Calculated properties

Experimentally, unstrained GaN (zincblende, F-43m) has a density of 6.095 g/cm³. PBE predicts that zinc-blende GaN [F-43m] (+2.4% uniaxial strain along [001]) has a crystallographic density D_x of 5.860 g/cc, an average nearest-neighbor distance ⟨d_NN⟩ of 1.976 angstrom, a distance from gallium to the closest atom in its first coordination shell of 1.976 angstrom, a largest Ga–ligand distance in the first coordination shell of 1.976 angstrom and a mean ε_trans of -0.784 %.

Measurements on Ga2NiMn (Fm-3m) find a = 5.84 Å (cubic austenite). LDA gives Ga₂NiMn [Fm-3m] a crystallographic density D_x of 9.110 g/cc, an average nearest-neighbor distance ⟨d_NN⟩ of 2.465 angstrom, a lattice constant a of 5.693 angstrom and an average distance from the Ni site to its 8 nearest neighbors of 2.465 angstrom.

rev-vdW-DF2 predicts that Cr₄OS₃Cl₄ [Pmm2] has a crystallographic density D_x of 3.368 g/cc, an average nearest-neighbor distance ⟨d_NN⟩ of 2.295 angstrom, a lattice constant a of 3.343 angstrom, a b of 4.612 angstrom, a c of 14.77 angstrom and an average distance from the Cl site to its 2 nearest neighbors of 2.352 angstrom.

Measurements on MnPt3 (Pm-3m) find a = 3.9 Å (cP4). PBEsol predicts that L12 MnPt₃ [Pm-3m] has a crystallographic density D_x of 18.31 g/cc, an average nearest-neighbor distance ⟨d_NN⟩ of 2.738 angstrom, a lattice constant a of 3.872 angstrom and an average distance from the Pt site to its 12 nearest neighbors of 2.738 angstrom.

Experimentally, K2MoCl6 (Fm-3m) has a = 9.85 Å (diffraction). LDA gives potassium hexachloromolybdate(IV) (K₂MoCl₆) [Fm-3m] a crystallographic density D_x of 3.049 g/cc, an average nearest-neighbor distance ⟨d_NN⟩ of 2.567 angstrom, a lattice constant a of 9.446 angstrom and an average distance from the Mo site to its 6 nearest neighbors of 2.347 angstrom.

PBE gives ordered Ge₀.₂₅Sn₀.₇₅O₂ [Cmmm] a crystallographic density D_x of 6.490 g/cc, an average nearest-neighbor distance ⟨d_NN⟩ of 1.996 angstrom, a lattice constant a of 6.695 angstrom, a b of 6.725 angstrom, a c of 6.328 angstrom and an average distance from the Sn site to its 6 nearest neighbors of 2.085 angstrom.

PBEsol gives ordered NiGe₀.₁₂₅Si₀.₈₇₅ [R3] a crystallographic density D_x of 6.754 g/cc, an average nearest-neighbor distance ⟨d_NN⟩ of 2.353 angstrom, a lattice constant a of 6.346 angstrom, a c of 15.62 angstrom and an average distance from the Ni site to its 13 nearest neighbors of 2.575 angstrom.

PBE predicts that HfWNb₂O₈ [C2/m] has a crystallographic density D_x of 7.746 g/cc, an average nearest-neighbor distance ⟨d_NN⟩ of 2.027 angstrom, a lattice constant a of 9.881 angstrom, a b of 5.960 angstrom, a c of 4.922 angstrom and a conventional-cell β of 90.39 °.

rev-vdW-DF2 predicts that HfSi₃C₂Ge₂ [P3m1] has a crystallographic density D_x of 5.801 g/cc, an average nearest-neighbor distance ⟨d_NN⟩ of 2.081 angstrom, a lattice constant a of 3.166 angstrom, a c of 14.25 angstrom and an avg. 1NN shell distance (Hf site) of 2.362 angstrom.

rVV10 predicts that Mo₂ReNbS₈ [P-6m2] has a crystallographic density D_x of 5.323 g/cc, an average nearest-neighbor distance ⟨d_NN⟩ of 2.450 angstrom, a lattice constant a of 3.278 angstrom, a c of 24.39 angstrom and an average distance from the Re site to its 6 nearest neighbors of 2.418 angstrom.

PBEsol gives ordered Sn₂.₅Ge₀.₅C₂ [P3m1] a crystallographic density D_x of 6.468 g/cc, an average nearest-neighbor distance ⟨d_NN⟩ of 2.226 angstrom, a lattice constant a of 3.505 angstrom, a c of 17.24 angstrom and an avg. 1NN shell distance (Sn site) of 2.168 angstrom.

LDA predicts that BaPbZr2O6 [Cmmm] has a crystallographic density D_x of 7.391 g/cc, an average nearest-neighbor distance ⟨d_NN⟩ of 2.199 angstrom, a lattice constant a of 8.138 angstrom, a b of 8.258 angstrom, a c of 4.165 angstrom and a minimum Pb–neighbor distance d_min of 2.693 angstrom.

rev-vdW-DF2 predicts that ReSnS2Se2 [P3m1] has a crystallographic density D_x of 6.794 g/cc, an average nearest-neighbor distance ⟨d_NN⟩ of 2.560 angstrom, a lattice constant a of 3.502 angstrom, a c of 12.13 angstrom and an average distance from the Re site to its 6 nearest neighbors of 2.500 angstrom.

PBEsol gives ScYN₂ [C2/m] a crystallographic density D_x of 5.267 g/cc, an average nearest-neighbor distance ⟨d_NN⟩ of 2.263 angstrom, a lattice constant a of 10.94 angstrom, a b of 3.311 angstrom, a c of 9.321 angstrom and a conventional-cell β of 115.0 °.

LDA predicts that HfTiN2 [P4/mmm] has a crystallographic density D_x of 10.31 g/cc, an average nearest-neighbor distance ⟨d_NN⟩ of 2.171 angstrom, a lattice constant a of 3.072 angstrom, a c of 4.343 angstrom and an average distance from the Ti site to its 6 nearest neighbors of 2.172 angstrom.

PBEsol predicts that ordered InP₀.₄As₀.₆ [R3m] has a crystallographic density D_x of 5.275 g/cc, an average nearest-neighbor distance ⟨d_NN⟩ of 2.583 angstrom, a lattice constant a of 4.247 angstrom, a c of 52.05 angstrom and an average distance from the In site to its 4 nearest neighbors of 2.602 angstrom.

Measurements on RuAl (Pm-3m) find a density of 7.87 g/cm³ (CsCl type (B2), theoretical density) and a = 2.992 Å (quoted from Fleischer et al.). PBEsol predicts that B2 RuAl [Pm-3m] has a crystallographic density D_x of 8.063 g/cc, an average nearest-neighbor distance ⟨d_NN⟩ of 2.578 angstrom, a lattice constant a of 2.977 angstrom and an average distance from the Al site to its 12 nearest neighbors of 2.711 angstrom.

PBE predicts that ordered In₀.₅Al₁.₅O₃ [Cm] has a crystallographic density D_x of 4.527 g/cc, an average nearest-neighbor distance ⟨d_NN⟩ of 1.854 angstrom, a lattice constant a of 12.12 angstrom, a b of 3.029 angstrom, a c of 6.037 angstrom and a conventional-cell β of 105.1 °.

PBE gives NiPd₂RuSi₈ [Cm] a crystallographic density D_x of 5.437 g/cc, an average nearest-neighbor distance ⟨d_NN⟩ of 2.407 angstrom, a lattice constant a of 13.27 angstrom, a b of 3.962 angstrom, a c of 7.023 angstrom and a conventional-cell β of 98.94 °.

PBEsol predicts that Mn2SSe [P3m1] (remark: not the ground state) has a crystallographic density D_x of 3.991 g/cc, an average nearest-neighbor distance ⟨d_NN⟩ of 2.429 angstrom, a lattice constant a of 4.028 angstrom, a c of 6.543 angstrom and an average distance from the Mn site to its 4 nearest neighbors of 2.464 angstrom.

PBEsol predicts that NbRu₂CN₂ [Pm] has a crystallographic density D_x of 8.671 g/cc, an average nearest-neighbor distance ⟨d_NN⟩ of 1.966 angstrom, a lattice constant a of 4.794 angstrom, a b of 2.845 angstrom, a c of 5.181 angstrom and a conventional-cell β of 114.8 °.

PBE predicts that ZrAl₂PbO₆ [R32] has a crystallographic density D_x of 6.912 g/cc, an average nearest-neighbor distance ⟨d_NN⟩ of 1.991 angstrom, a lattice constant a of 5.344 angstrom, a c of 13.06 angstrom and an average distance from the Pb site to its 12 nearest neighbors of 2.704 angstrom.

r²SCAN predicts that Zr₂CN [Pnnm] has a crystallographic density D_x of 6.877 g/cc and an average nearest-neighbor distance ⟨d_NN⟩ of 2.315 angstrom.

PBE predicts that VSi [F-43m] has a crystallographic density D_x of 3.104 g/cc, an average nearest-neighbor distance ⟨d_NN⟩ of 2.395 angstrom, a lattice constant a of 5.530 angstrom and a minimum V–neighbor distance d_min of 2.395 angstrom.

PBE+D3(BJ) gives BiSbS₃ [R3m] a crystallographic density D_x of 5.782 g/cc, an average nearest-neighbor distance ⟨d_NN⟩ of 2.735 angstrom, a lattice constant a of 3.946 angstrom, a c of 27.28 angstrom and an avg. 1NN shell distance (S site) of 2.808 angstrom.

As measured, NbTe2 (hexagonal) has a density of 7.6 g/cm³ (298 K). PBE+D3(BJ) predicts that NbTe2 [Pa-3] has a crystallographic density D_x of 7.347 g/cc, an average nearest-neighbor distance ⟨d_NN⟩ of 2.798 angstrom, a lattice constant a of 6.802 angstrom and a minimum Nb–neighbor distance d_min of 2.798 angstrom.

When ZnSnO3 (R-3) is measured, a = 5.284, c = 14.091 Å (ilmenite, powder X-ray diffraction). PBEsol predicts that ilmenite-type ZnSnO3 [R-3] has a crystallographic density D_x of 6.757 g/cc, an average nearest-neighbor distance ⟨d_NN⟩ of 2.028 angstrom, a lattice constant a of 5.308 angstrom, a c of 14.03 angstrom and an average distance from the Sn site to its 6 nearest neighbors of 2.086 angstrom.

PBEsol predicts that In₂Ga [I4/mmm] has a crystallographic density D_x of 7.283 g/cc, an average nearest-neighbor distance ⟨d_NN⟩ of 3.075 angstrom, a lattice constant a of 3.241 angstrom, a c of 12.99 angstrom and an average distance from the In site to its 12 nearest neighbors of 3.211 angstrom.

PBEsol gives MnNiP [P-62m] a crystallographic density D_x of 7.313 g/cc, an average nearest-neighbor distance ⟨d_NN⟩ of 2.234 angstrom, a lattice constant a of 5.783 angstrom, a c of 3.401 angstrom and an average distance from the Ni site to its 4 nearest neighbors of 2.220 angstrom.

PBEsol predicts that La2CrVO6 [R-3] (remark: not the ground state) has a crystallographic density D_x of 6.803 g/cc, an average nearest-neighbor distance ⟨d_NN⟩ of 2.053 angstrom, a lattice constant a of 5.531 angstrom, a c of 13.18 angstrom and an average distance from the V site to its 6 nearest neighbors of 1.980 angstrom.

rev-vdW-DF2 predicts that Cu₃CdS₄ [P4mm] has a crystallographic density D_x of 4.686 g/cc, an average nearest-neighbor distance ⟨d_NN⟩ of 2.352 angstrom, a lattice constant a of 6.406 angstrom, a c of 3.725 angstrom and an average distance from the Cu site to its 4 nearest neighbors of 2.294 angstrom.

r²SCAN predicts that InAlSn₄N₂ [P-6m2] has a crystallographic density D_x of 6.562 g/cc, an average nearest-neighbor distance ⟨d_NN⟩ of 2.586 angstrom, a lattice constant a of 3.297 angstrom, a c of 17.33 angstrom and an average distance from the Sn site to its 3 nearest neighbors of 2.474 angstrom.